Computed values

Task: estimate the PBEsol+D3(BJ) result for the (11$\bar{2}$0) face of ordered Sn$_{0.25}$Si$_{0.75}$C [P3m1, no. 156] (t$_{film}$ = 8.0 Å).
Answer: ionization energy 5.02 eV

Q: What does DFT-r2SCAN give for the (100) face of In$_{2}$BSb$_{3}$ [Imm2, no. 44] (t$_{film}$ = 8.4 Å)?
A: The ionization energy is 4.64 eV.

Q: What does DFT-PBEsol give for the (001) surface of Na3AsS4 [P-421c] (18.0 Å film)?
A: The ionization energy is 5.90 eV.

Task: estimate the DFT-r2SCAN result for the (11$\bar{2}$0) face of ordered Mg$_{0.75}$Zn$_{0.25}$O [R$\bar{3}$m, no. 166] (t$_{film}$ = 7.5 Å).
Answer: ionization energy 4.76 eV

Task: estimate the DFT-PBE result for the (11$\bar{2}$0) face of AlInScN$_{3}$ [P3m1, no. 156] (t$_{film}$ = 9.4 Å).
Answer: ionization energy 4.17 eV

Task: estimate the PBE+D3 result for a sheet of HgGeBr$_{5}$Cl (remark: doubtful).
Answer: ionization energy 6.81 eV

Q: What does DFT-HSE06 give for the (11$\bar{2}$0) face of CuPt-ordered In$_{0.5}$Ga$_{0.5}$Sb [R3m, no. 160] (t$_{film}$ = 9.1 Å)?
A: The ionization energy is 4.94 eV.

Task: estimate the LAK result for a sheet of HfSeS [P3m1] (3 layers) (remark: doubtful).
Answer: ionization energy 6.02 eV

Q: What does DFT-HSE06 give for a sheet of Sb$_{2}$Te$_{3}$ [R$\bar{3}$m, no. 166] (3L)?
A: The ionization energy is 4.73 eV.

Task: estimate the DFT-PBE result for the (100) face of ordered Sn$_{0.25}$Ge$_{0.75}$ [Pmn2$_{1}$, no. 31] (hydrogen-terminated film, 8.4 Å thick).
Answer: ionization energy 4.74 eV

Task: estimate the DFT-HSE06 result for the (11-20) surface of Cd3S2Se [P3m1] (4.3 Å film).
Answer: ionization energy 6.51 eV

Task: estimate the vdW-DF2 result for a sheet of MoW$_{2}$S$_{3}$Se$_{3}$ [Cm, no. 8] (2L) (remark: doubtful).
Answer: ionization energy 5.29 eV

Q: What does WC give for the (010) face of MnMgS$_{2}$ [Cm, no. 8] (t$_{film}$ = 7.3 Å) (remark: not the ground state)?
A: The ionization energy is 5.12 eV.

Q: What does DFT-HSE06 give for a sheet of Sb$_{2}$SeTe$_{2}$ [R$\bar{3}$m, no. 166] (1L) (remark: doubtful)?
A: The ionization energy is 5.10 eV.

In the lab, GeS0.5Se0.5 (alloy, Pnma) shows an ionisation energy of 5.6 eV (XPS).
Task: estimate the optB86b-vdW result for a sheet of ordered GeS$_{0.5}$Se$_{0.5}$ [P2$_{1}$/m, no. 11] (1L).
Answer: ionization energy 4.91 eV

Task: estimate the WC result for the (110) face of chalcopyrite GaCuTe$_{2}$ (t$_{film}$ = 8.5 Å).
Answer: ionization energy 4.66 eV

Task: estimate the DFT-PBE result for the (11$\bar{2}$0) face of bromellite (BeO) (t$_{film}$ = 8.1 Å).
Answer: ionization energy 7.09 eV

Q: What does PBE0@PBE give for a sheet of ZrSSe [P$\bar{3}$m1, no. 164] (4L)?
A: The ionization energy is 6.64 eV.

Task: estimate the DFT-PBEsol result for the (11$\bar{2}$0) face of ZnYPO [R$\bar{3}$m, no. 166] (t$_{film}$ = 9.6 Å).
Answer: ionization energy 4.16 eV

Task: estimate the DFT-PBEsol result for the (110) face of NiCs$_{2}$O$_{2}$ [I4/mmm, no. 139] (t$_{film}$ = 12.3 Å).
Answer: ionization energy 3.63 eV

Experimentally, the (110) surface of GaP (F-43m) has an ionisation energy of 5.95 eV ((110) face).
Q: What does DFT (LDA) give for the (110) face of zinc-blende GaP [F$\bar{4}$3m, no. 216] (t$_{film}$ = 21.1 Å)?
A: The ionization energy is 5.40 eV.

Task: estimate the DFT-PBE result for the (100) surface of GaAl4As5 [I-4] (13.5 Å film).
Answer: ionization energy 4.82 eV

Q: What does HSE06@PBE give for a (100) film of BaHCl (about 9 Å thick, with Sr for the outermost Ba)?
A: The ionization energy is 6.34 eV.

Task: estimate the DFT-PBE result for the (010) face of GeSi$_{4}$C [Cm, no. 8] (t$_{film}$ = 3.6 Å).
Answer: ionization energy 5.09 eV